crystal, symmetry, system, functional, remark, result, observed
(010) CoAl6 surface, Immm, 7.5 Å thin film, PBE, -, average nearest-neighbour interatomic distance 2.510 Å; distance between the top and bottom atomic planes of the slab 6.535 Å; shortest nearest-neighbor distance 2.287 Å, -
(11-20) anti-CdCl2-type cesium monoxide surface, -, 10.3 Å thin film, PBEsol, -, VBM depth below vacuum 2.27 eV, -
SnBiSbTe4, R3m, "sheet, 1 layer", rev-vdW-DF2, -, EA 4.51 eV, -
Bi2Te2S, -, sheet, PBE, -, VBM depth below vacuum 5.47 eV, -
(100) InAlO3 surface, C2/m, 12.8 Å thin film, PBEsol+D3(BJ), doubtful: it includes the strain energy of another functional's geometry, surface formation energy 0.79 J/m², -
ScTaB2, Pmn21, -, rev-vdW-DF2, -, calculated electronic band gap 0.00 eV, -
Mg4P2Se, P4/mmm, "neutral P vacancy, 28-atom cell", LDA, -, mean radial shift ⟨Δr⟩ of the defect's first neighbours (negative if inward) 0.202 Å; maximum host-atom displacement 0.213 Å, -
wurtzite gallium(III) nitride, -, -, PBE+D3(BJ), -, calculated maximum gap around the Fermi energy 1.689 eV; calculated E_LUMO − E_HOMO 1.689 eV, "band gap = 3.36 eV (300 K, direct)"
AlBSb2, R3m, -, r2SCAN+rVV10, doubtful: it includes the strain energy of another functional's geometry, formation enthalpy 0.27 eV per atom, -
(010) SnGe2C3 surface, Imm2, 15.0-Å-thick slab passivated with hydrogen, PBE, -, EA 2.64 eV, -
Ga2AlN3, Imm2, "neutral Ga monovacancy, 30-atom supercell", HSE06@PBE, -, calculated maximum gap around the Fermi energy 1.840 eV; calculated E_LUMO − E_HOMO 0.887 eV; net spin magnetisation per cell 3 Bohr magnetons; maximum site-projected spin moment 0.228 Bohr magnetons, "Ga2AlN3 (alloy, P63mc): band gap = 4.09 eV (film, photoluminescence peak)"
SiC (silicon carbide), Imm2, "neutral C monovacancy (site 3 of 3), 30-site supercell, μ_Si at the Si-rich limit", PBE, -, defect formation energy 0.03 eV, -
MgGeAs2 (magnesium germanium arsenide), I-42d, "(110) slab, 6.3 Å thin film", LDA, -, calculated minimum direct band gap 0.420 eV, -
(11-20) FeCoNi surface, P3m1, 6.3 Å thin film, PBE, -, "near-Fermi-level density of states (DOS, window half-width ≈ 0.2 eV) 1.206 states/eV per atom; degree of spin polarisation around EF -72.70 %; maximum site-projected spin moment 2.942 Bohr magnetons", -
(100) rutile-type zirconium oxide surface, -, 7.4 Å thin film, HSE06@PBE, -, VBM depth below vacuum 8.66 eV, -
TaNbW2O8, Cmm2, -, WC, -, "near-Fermi-level density of states (DOS, window half-width ≈ 0.4 eV) 0.380 states/eV per atom", -
ScGa2AlO6, Cm, "neutral O monovacancy (next to 1 Ga), 30-atom host supercell, chemical potentials taken from the elemental phases", PBE, -, defect formation energy 4.49 eV, -
In6Se3Te2S, -, sheet, revPBE, doubtful, EA 3.91 eV, -
Ge3Sn3N8, R-3m, "Bi substituting for Sn, 1 in 6", r2SCAN, -, substitution energy E_sub 3.51 eV, -
(110) zinc-blende ZnS surface, F-43m, 17.0 Å thin film, Stillinger-Weber (force field), -, surface formation energy 1.19 J/m², -
NbWB2, Amm2, "(010) surface, 6.4 Å film", LDA, -, work function 4.71 eV, -
cinnabar mercuric telluride, -, -, HSE06@PBE, -, calculated minimum direct band gap 1.030 eV, HgTe (F-43m): band gap = 0.0 eV (300 K)
ZrAl3 (zirconium trialuminide), Fmmm, -, r2SCAN, -, atomic volume 17.2 A^3/atom, ZrAl3 (I4/mmm): volume = 17.26 Å³/atom (diffraction)
TiAg3, Pm-3m, -, PBEsol, -, calculated electronic band gap 0.00 eV, -
GaAlPAs, Pmm2, "neutral Ga monovacancy, 32-atom host supercell, chemical potentials taken from the elemental phases", PBEsol, -, defect formation energy 4.05 eV, -
TaN (tantalum mononitride), P63/mmc, -, PET-OMAD-S (machine-learned potential), -, atomic volume 10.6 A^3/atom, volume = 9.89 Å³/atom (diffraction)
Na4MgTe2Br2, I4/mmm, -, PET-MAD-S 1.6 (machine-learned potential), -, formation enthalpy -1.33 eV per atom, -
TiSi (titanium monosilicide), Cmmm, "(100) slab, 7.2 Å thin film", PBEsol, -, work function 3.95 eV, -
B6C3SeS2, -, sheet, PBEsol, doubtful, VBM depth below vacuum 4.80 eV, -
Co5Ni, P2/m, -, PBEsol, -, net magnetic moment μ 1.46 Bohr magnetons per atom, -
Cu3Au-type NiPt3, -, -, PBE, -, net magnetic moment μ 0.24 Bohr magnetons per atom, -
CdI2-type platinum(IV) oxide, -, "Br dopant on an O site, substitution level 1/18", LDA, -, calculated maximum gap around the Fermi energy 0.660 eV; calculated E_LUMO − E_HOMO 0.000 eV, "PtO2 (P-3m1): band gap = 1.8 eV (nanostructure, quoted from Jin et al.)"